First-principles data

With HSE06, we obtain for Nb3In (space group P63/mmc) a density of states within about 0.2 eV of the Fermi energy of 0.848 states/eV per atom. Calculations on AuGaTe₂ (space group No. 122) (+2.4% [110] uniaxial strain) with r2SCAN yield a lowest zone-center optical phonon frequency (negative if imaginary) of 16.66 cm⁻¹. Calculations on Na2LiPO4 (space group I-42m) with PBEsol (remark: without LO-TO splitting) yield an ω_max(Γ) of 987 cm⁻¹. Calculations on Cs₂Mg₂CuAgSe₄ (space group No. 12) with PET-OMat-S (machine-learned potential) yield a Voigt–Reuss–Hill shear modulus of 8.09 GPa, a modulus of elasticity (Hill average) of 20.99 GPa, a maximum zone-centre vibrational frequency of the computational cell of 320.6 cm⁻¹, a VRH Poisson's ratio of 0.298, a polycrystalline longitudinal sound velocity of 2.541 km/s and a speed of sound (shear waves, polycrystal) of 1.363 km/s. With PBEsol, we obtain for Cs₂ZrCl₆ (space group No. 164) a static relative permittivity of 8. Calculations on GaScAl2N4 (space group Cm) with MACE-MPA-0 (machine-learned potential) yield a Voigt–Reuss–Hill shear modulus of 119.2 GPa, a modulus of elasticity (Hill average) of 302.5 GPa, a maximum zone-centre vibrational frequency of the computational cell of 655.3 cm⁻¹, an alloy formation enthalpy from the C2/m parent compounds GaAl₃N₄ and GaSc₃N₄ of 44.29 meV atom⁻¹, a VRH Poisson's ratio of 0.269 and a polycrystalline longitudinal sound velocity of 8.814 km/s. Calculations on LiSeO₃F (space group No. 12) with r2SCAN+D3(BJ) (remark: without LO-TO splitting) yield an ω_max(Γ) of 1012 cm⁻¹. Calculations on Cu2CrGaO4 (space group C2/m) with HSE06 yield a theoretical bandgap energy of 2.9 eV. Measurements on CuGa0.5Cr0.5O2 (alloy, rhombohedral delafossite, R-3m) find an optical gap of 3.2 eV (film, 10 K, UV-Vis transmittance). With MACE-MPA-0 (machine-learned potential), we obtain for Pd2AlGa (space group P4/mmm) a maximum zone-centre vibrational frequency of the computational cell of 258.7 cm⁻¹ and an alloy formation enthalpy from the Pm3̄m parent compounds PdAl and PdGa of 3.791 meV atom⁻¹. With PBEsol, we obtain for CsRbZn₂Sb₂ (space group No. 164) a theoretical minimum direct energy gap of 0.485 eV. Calculations on CrGa₂S₄ (space group No. 164) (biaxially strained by +1.5% in the (0001) plane) with r2SCAN+rVV10 yield a volume per atom of 21 Å3/atom. Calculations on WVRh6 (space group P-6m2) with r2SCAN+SOC yield a density of states within about 0.2 eV of the Fermi energy of 0.628 states/eV per atom. Calculations on HfTaN (space group No. 129) with r2SCAN yield a volume per atom of 14 Å3/atom. Calculations on Ag₂HgSiS₃Se (space group No. 8) with HSE06 yield a ΔH_f of -0.4 eV/atom. Calculations on TlBiCl6 (space group P312) (on the lattice of InBiCl6) with vdW-DF (remark: without LO-TO splitting) yield an ω_max(Γ) of 242 cm⁻¹. Calculations on TlCdInI₆ (space group No. 149) with HSE06 yield a theoretical bandgap energy of 2.3 eV. Calculations on InAl2NAs2 (space group P3m1) (-1.5% biaxial strain in the (0001) plane, other dimensions held) with r2SCAN yield an energy relative to the unstrained structure of 6.305 meV atom⁻¹ and an average of the two in-plane principal stresses (tension taken as positive) of -3.363 GPa. Calculations on HfZrCo2Zn (space group C2) with HSE06 yield a density of states within about 0.4 eV of the Fermi energy of 0.535 states/eV per atom. Calculations on RhPt₂Sn (space group No. 123) (+2.4% [110] uniaxial strain) with PET-OMat-S (machine-learned potential) yield an energy relative to the unstrained structure of 6.212 meV atom⁻¹ and a uniaxial tensile stress (negative in compression) of 4.724 GPa. With OFR2, we obtain for Hf₂TiN₂ (space group No. 166) (in the unit cell of Hf₂ZrN₂) a density of states within about 0.2 eV of the Fermi energy of 0.486 states/eV per atom. With MS-PBEl, we obtain for Pd₅AgSi (space group No. 123) a ΔH_f of -0.3 eV/atom. With r2SCAN, we obtain for Pd2Ni2GeSi (space group P4mm) a volume per atom of 13 Å3/atom. With r2SCAN, we obtain for Al₂CO (space group No. 115) a cell parameter a of 3.272 Å, a lattice parameter c of 4.133 Å, a theoretical density of 3.075 g/cm³, an average distance from each atom to its closest neighbor of 1.924 Å and a shortest interatomic distance involving Al of 1.912 Å. When Al2CO (wurtzite, P63mc) is measured, the density is 3.09 g/cm³ (X-ray density). Calculations on Ba₂SrW₂O₉ (space group No. 166) (+1.12% [11̄00]/[0001] shear strain) with HSE06 yield a theoretical minimum direct energy gap of 4.142 eV. Calculations on HgBe₄STe₄ (space group No. 160) with r2SCAN+D3(BJ) yield a theoretical minimum direct energy gap of 0.786 eV. Calculations on CdZn5STe3Se2 (space group Cm) with Stillinger-Weber (force field) yield a Voigt–Reuss–Hill shear modulus of 30.33 GPa, a modulus of elasticity (Hill average) of 79.81 GPa, a maximum zone-centre vibrational frequency of the computational cell of 416.0 cm⁻¹, an alloy formation enthalpy from the Cm parent compounds CdZn₅SSe₅ and CdZn₅STe₅ of 15.61 meV atom⁻¹, a VRH Poisson's ratio of 0.316 and a polycrystalline longitudinal sound velocity of 4.558 km/s. With r2SCAN, we obtain for LaHfNbO₆ (space group No. 163) (biaxially strained by -1% in the (0001) plane) a cell parameter a of 5.339 Å, a lattice parameter c of 10.36 Å, a theoretical density of 6.575 g/cm³, an average distance from each atom to its closest neighbor of 2.049 Å, a shortest Hf nearest-neighbour distance of 2.069 Å and a d_max from Hf to its first coordination shell of 2.069 Å. Calculations on CsNaHgTe₂ (space group No. 119) with PBEsol yield a m_h* (harmonic average over directions) of 0.132 m_0, a Voigt–Reuss–Hill shear modulus of 10.32 GPa, a modulus of elasticity (Hill average) of 26.15 GPa, a C11 of 38.61 GPa and a C12 of 10.39 GPa. With rVV10, we obtain for Sn₂ZrF₈ (space group No. 12) a lowest zone-center optical phonon frequency (negative if imaginary) of 61.76 cm⁻¹. With DD-RSH-CAM, we obtain for NaTl2NbSe4 (space group I-42m) a theoretical minimum direct energy gap of 2.663 eV. With PBEsol, we obtain for LiCaAs (space group No. 187) a bulk modulus B of 45 GPa. With HSE06, we obtain for EuLaZn₃In (space group No. 156) a magnetization M of 1.2 μB per atom.